Simulation summary

At the DFT-r2SCAN level, PtPd6Cu (space group P4/mmm) (on the lattice of PtPd6Au) shows an average DOS within approximately ±0.2 eV of the Fermi level of 1.729 states/eV per atom.

At the DFT-HSE06 level, IrSbSe (space group P21/c) shows a theoretical minimum direct energy gap of 1.431 eV.

At the vdW-DF-cx level, TeAsI (space group No. 5) shows a conduction-band effective mass of 0.35 m₀.

Experimentally, NbRh (P4/mmm) has a volume of 15.38 Å³/atom (diffraction). At the r2SCAN+SOC level, NbRh (space group Pmma) shows a volume of 15.6 Å3/atom.